First-principles data

## orthorhombic VPd2 (space group Immm, No. 71), -0.8% [001] uniaxial strain
hybrid DFT (HSE06) results
mean atomic volume: 14 Å³/atom
lab value: unstrained VPd2 (Immm): volume = 14.18 Å³/atom (diffraction)

## cubic W6RhNi (space group Pm-3, No. 200)
r2SCAN+rVV10 results
mean atomic volume: 15 Å³/atom

## rhombohedral ordered AlP0.125As0.75Sb0.125 (space group R3m, No. 160)
GFN1-xTB (tight binding) results
mean atomic volume: 22 Å³/atom

## cubic RhAl3 (space group Pm-3n, No. 223)
optB88-vdW results
mean atomic volume: 15 Å³/atom

## orthorhombic ordered NaIn0.5Ga0.5H2 (space group Amm2, No. 38), +2.4% [001] uniaxial strain
PBEsol+D3 results
mean atomic volume: 16 Å³/atom

## TiSe (space group P-6m2)
MS-PBEl results
mean atomic volume: 17 Å³/atom
lab value: TiSe (P63/mmc): volume = 17.06 Å³/atom (diffraction)

## orthorhombic Y2AlN3 (space group Immm, No. 71)
hybrid DFT (HSE06) results
mean atomic volume: 13 Å³/atom

## tetragonal ordered RbMg0.5Cd0.5As (space group P-4m2, No. 115)
DFT (PBEsol) results
mean atomic volume: 28 Å³/atom

## tetragonal ordered Ta0.5Nb0.5W0.5Mo0.5 (space group I4/mmm, No. 139)
hybrid DFT (HSE06) results
mean atomic volume: 17 Å³/atom

## tetragonal CdGdPtGe2 (space group I-4m2, No. 119)
DFT (r2SCAN) results
mean atomic volume: 20 Å³/atom

## monoclinic ordered YAgSe1.5S0.5 (space group Cm, No. 8), pressurized to 4 GPa
mBEEF results
mean atomic volume: 24 Å³/atom

## FrPtH (space group Cmcm)
DFT (r2SCAN) results
mean atomic volume: 27 Å³/atom

## BaMgAu2 (space group R-3m)
DFT-LDA results
mean atomic volume: 25 Å³/atom

## cubic HfNiPb (space group F-43m, No. 216)
DFT (r2SCAN) results
mean atomic volume: 19 Å³/atom

## hexagonal MnCoGe
PET-OMat-S (machine-learned potential) results
mean atomic volume: 12 Å³/atom

## AgGe2P3 (space group Cm)
vdW-DF2 results
mean atomic volume: 24 Å³/atom

## cubic ordered BaS0.75Se0.25 (space group Pm-3m, No. 221)
PET-MAD-S 1.6+D3(BJ) (machine-learned potential) results
mean atomic volume: 33 Å³/atom

## monoclinic WTi4 (space group C2/m, No. 12)
HSE03 results
mean atomic volume: 17 Å³/atom

## CdZnGe2Sb4 (space group I-4)
optPBE-vdW results
mean atomic volume: 32 Å³/atom

## cubic Ba4Zr3PbO12 (space group Im-3m, No. 229)
r2SCAN+rVV10 results
mean atomic volume: 15 Å³/atom

## rhombohedral In7NP6 (space group R3m, No. 160)
PBE0 results
mean atomic volume: 24 Å³/atom

## tetragonal Mg2Y3Ag (space group P4/mmm, No. 123)
hybrid DFT (HSE06) results
mean atomic volume: 27 Å³/atom

## rhombohedral CsLi2AsBr6 (space group R-3, No. 148)
optB88-vdW results
mean atomic volume: 33 Å³/atom

## tetragonal Ba2MnZn2As2O2 (space group I4/mmm, No. 139)
DFT (PBEsol) results
mean atomic volume: 18 Å³/atom

## tetragonal Cs2PbCl4Br2 (space group I4/mmm, No. 139)
DFT-LDA results
mean atomic volume: 30 Å³/atom

## RbKMgH4 (space group I4mm), at 20 GPa
PET-OMAD-S (machine-learned potential) results
mean atomic volume: 11 Å³/atom

## trigonal RuNi (space group P-3m1, No. 164)
DFT (PBEsol) results
mean atomic volume: 12 Å³/atom

## orthorhombic Zr3NiO (space group Cmcm, No. 63), (001)-plane biaxial strain: +2%
hybrid DFT (HSE06) results
mean atomic volume: 16 Å³/atom

## rhombohedral SrCu (space group R-3m, No. 166)
hybrid DFT (HSE06) results
mean atomic volume: 32 Å³/atom

## hexagonal Ti2Al (space group P-62m, No. 189)
PET-OMat-S (machine-learned potential) results
mean atomic volume: 17 Å³/atom

## tetragonal AlP (space group P42/mnm, No. 136), (100)-plane biaxial strain: +1%
GFN1-xTB (tight binding) results
mean atomic volume: 23 Å³/atom

## tetragonal YSe2 (space group P4/nmm, No. 129)
DFT (PBEsol) results
mean atomic volume: 22 Å³/atom